pyrochlore Hf₂La₂O₇ was studied in r2SCAN0, where its net magnetic moment μ equals 0.00 μB/atom.

Within r2SCAN+rVV10, the Ho-Mg compound Ho₂Mg in Cmcm is found to have a width of the photon-energy range with indefinite permittivity of 0.00 eV, a CIE 1976 a,b chroma of 3, a CIE 1976 lightness (L*) of 80, an a* of -2, a CIE b* of -2 and a smallest eigenvalue of the plasma frequency tensor of 2.36 eV.

Within r2SCAN, Cu3PS4 in Pmn21 is found to have an average volume per atom of 17.1 Å3/atom. Experiment gives it a volume of 17.52 Å³/atom (diffraction).

Hf2S in P63/mmc was studied in r2SCAN, where its CIELAB a* − b* equals -1.5.

Within r2SCAN+rVV10, Tl₃BSe₂S (1 0 0) in P2₁/m is found to have an E_surf of 0.31 J/m2.

the palladium indium arsenide Pd₅InAs in P4/mmm was studied in r2SCAN, where its electrical resistivity due to phonon scattering at 300 K in the direction of highest conductivity (r²SCAN plus any spin-orbit coupling correction) equals 9.76 μΩ·cm.

KIO3 in R3c was studied in r2SCAN, where its density equals 4.02 g cm⁻³, its energy above the convex hull of competing phases equals -91 meV atom⁻¹ and its cohesive energy of the solid equals 3.13 eV per atom. In experiments on KIO3 (monoclinic), the density is 3.93 g/cm³ (305 K).

Within Ziman's formula (on r2SCAN's electron-phonon coupling, with PBEsol's spin-orbit correction), AcPtAl3 in I4mm is found to have a relative increase in electron-phonon resistivity with temperature at 300 K in r²SCAN (spin-orbit correction included, if any) of 0.367 % per K.

the silver hafnium telluride Ag₄HfTe₄ in I4̄2m was studied in a model fitted to full electron-phonon transport (PBEsol, on bands fitted to HSE06's, with spin-orbit coupling), where its optimal orientation-averaged p-type S²σ from a model fitted to full e-ph matrix elements equals 16 μW/(cm K²).

the lanthanum gold telluride La₅AuTe₄ in I4/m was studied in r2SCAN+rVV10, where its bulk modulus equals 60 GPa.

the Y-Mg-In compound Y₅MgIn₃ in P6₃/mcm was studied in r2SCAN, where its average volume per atom equals 27.6 Å3/atom.

Within r2SCAN, the Li-Th-Ir compound LiThIr₄ in F4̄3m is found to have a heat of formation of -0.59 eV per atom.

Within HSE06, Ag2MgGeS4 in I-4 is found to have a calculated direct band gap of 2.46 eV, a density of 4.05 g cm⁻³ and an energy above the convex hull of competing phases of -14 meV atom⁻¹.

Within r2SCAN, the (3 3 2) surface plane of iron silicide Fe₈Si in I4/mmm is found to have a vacuum work function of 3.83 eV.

ZrSnO4 in P2/c was studied in PBEsol, where its G-modulus equals 72 GPa and its Young's modulus E equals 189 GPa.

Within G0W0 with spin-orbit coupling, the lithium strontium arsenide LiSrAs in Pnma is found to have a calculated band gap of 2.16 eV.

the yttrium bismuth oxide YBi₃O₆ in Ia3̄ was studied in r2SCAN, where its net magnetic moment μ equals 0.00 μB/atom.

Within the Bethe-Salpeter equation for an X-ray absorption spectrum (on r2SCAN's bands), Sr₂Si₅N₈ in Pmn2₁ (remark: at one of N's 6 sites) is found to have a BSE absorption cross-section at the first N K-edge peak of 1.61 Mb.

Within r2SCAN, Na3Pt4Ge4 in I-43m is found to have a density of 8.50 g cm⁻³, an energy above the convex hull of competing phases of -22 meV atom⁻¹, a cohesive energy of the solid of 4.31 eV per atom and a DOS at EF of 0.26 per eV per atom.

CaLaZn10 in P6/mmm (spin-orbit: if heavy) was studied in r2SCAN, where its electrical resistivity due to phonon scattering at 300 K in the direction of highest conductivity (r²SCAN plus any spin-orbit coupling correction) equals 14.12 μΩ·cm, its ρ_max/ρ_min over directions (r2SCAN, SOC-corrected where applicable) equals 1.64, its phonon-limited resistivity at 77 K from the Ziman formula (r2SCAN, including any spin-orbit correction) equals 3.59 μΩ·cm, its relative increase in electron-phonon resistivity with temperature at 300 K in r²SCAN (spin-orbit correction included, if any) equals 0.350 % per K, its electron Drude lifetime τD at T = 300 K from r2SCAN, with spin–orbit correction if any equals 9.8 fs and its ħω_p (r2SCAN, incl. any SOC correction) equals 5.11 eV.

Ta4W3Ru in Pmmm was studied in r2SCAN, where its net magnetic moment μ equals 0.00 μB/atom.

Within r2SCAN+rVV10, SiAsSe in P-1 is found to have an average volume per atom of 25.1 Å3/atom.

Mg3CdTe4 in P-4m2 was studied in derived from HSE06 and from r2SCAN's bands fitted to HSE06's (with spin-orbit coupling), where its calculated Eg^SOC equals 2.50 eV. When Mg3CdTe4 (alloy, F-43m) is measured, the band gap is 2.8 eV (film).

Within r2SCAN, the Au-Ga compound AuGa in Pnma is found to have a calculated band gap of 0.00 eV. Measurements on it find a band gap of 0 eV (B31, a metal, no gap).

the yttrium copper selenide Y₂CuSe in Cmcm was studied in HSE06, where its calculated band gap equals 0.00 eV.

wollastonite-1A (CaSiO₃) was studied in a photodiode's simulation (drift-diffusion, with HSE06's gap and AMSET on r2SCAN's bands), where its bandwidth-efficiency product (BEP) equals 0.00 GHz and its QE (λ = 266 nm) equals 0.00 %.

In₂AgPS₂ in I4̄m2 was studied in HSE06, where its calculated direct band gap equals 1.19 eV.

the neodymium nitride Nd₃N₂ in P3̄m1 was studied in r2SCAN (remark: 4f moments left out), where its highest magnetic moment on any atom equals 0.03 Bohr magnetons, its magnetization equals 0.05 T and its absolute value of the spin polarization at EF equals 36 %.

Within isotropic Eliashberg theory in r2SCAN, the Cu-In compound Cu₈In in I4/mmm is found to have a superconducting critical temperature Tc from the isotropic Eliashberg equations of 0.0 K.

the cobalt platinum fluoride CoPtF₆ in R3̄ was studied in r2SCAN, where its bulk modulus equals 44 GPa.

the barium titanium oxide Ba₂Ti₁₁O₂₄ in P1 was studied in DD-r2SCANH with spin-orbit coupling, where its calculated band gap equals 4.87 eV.

C49 ZrSi₂ (0 1 0) was studied in r2SCAN, where its vacuum work function equals 4.21 eV. Measurements on ZrSi2 (Cmcm) find a work function of 3.95 eV.